In2AlGaO6 in R3 by MACE-MPA-0 (machine-learned potential) => E$_{f}$ -2.1 eV atom⁻¹
ferroelectric NaNO$_{2}$ by GW (G0W0 from PBE) => theoretical E$_{g}$ 6.5 eV [measured: optical gap = 3.14 eV (293.15 K, optical absorption edge)]